## calcium pyroniobate (Ca₂Nb₂O₇) (C2/m, No. 12)
HSE results
theoretical min. direct gap: 5.882 eV

## Cl₄GeRb₂ (C2/m, No. 12), lattice fixed to that of Rb₂SnCl₄
HSE results
remark: doubtful: it relaxed to a cell whose proportions differ from the given one's by over 8%
theoretical min. direct gap: 3.825 eV

## C₈H₆Te₂ (P2₁/c, No. 14)
HSE06+D3(BJ) results
theoretical min. direct gap: 2.632 eV
hole effective mass (harmonic mean over directions): 1.005 m0
arithmetic mean of the Voigt and Reuss shear moduli: 5.84 GPa
polycrystalline Young's modulus (Hill): 14.96 GPa
Poisson's ratio (Voigt–Reuss–Hill average): 0.280

## Ba2TiSnO6 (P4/mmm)
HSE results
theoretical min. direct gap: 4.484 eV

## InAl3P2SbAs (Cm), -1% biaxial strain in the (100) plane
MN12-SX results
theoretical min. direct gap: 1.464 eV

## C₃H₅N₃O₈ (Cmc2₁, No. 36), -1.5% equibiaxial strain in (001), other strain components zero
r²SCAN+rVV10 results
theoretical min. direct gap: 4.072 eV

## cadmium metastannate (CdSnO₃) (R3̄c, No. 167), -1% isotropic strain within the (0001) plane
DD-r²SCANH results
theoretical min. direct gap: 3.240 eV
median energy of optical excitations: 10.94 eV
measured: unstrained CdSnO3 (Pnma): band gap = 3.0 eV (powder)

## butter of arsenic (AsCl₃) (R3̄, No. 148), 6 GPa
GW (G₀W₀@PBEsol) results
theoretical min. direct gap: 4.840 eV